DFT results

Mg2Zn3S2Se3 [R3m]; r²SCAN; volume: 23 A^3/atom
wurtzite ZnO [P63mc]; DD-PBE0; computed minimum vertical band gap: 2.935 eV; vs lab value: band gap = 3.37 eV (powder, 10 K, photoluminescence)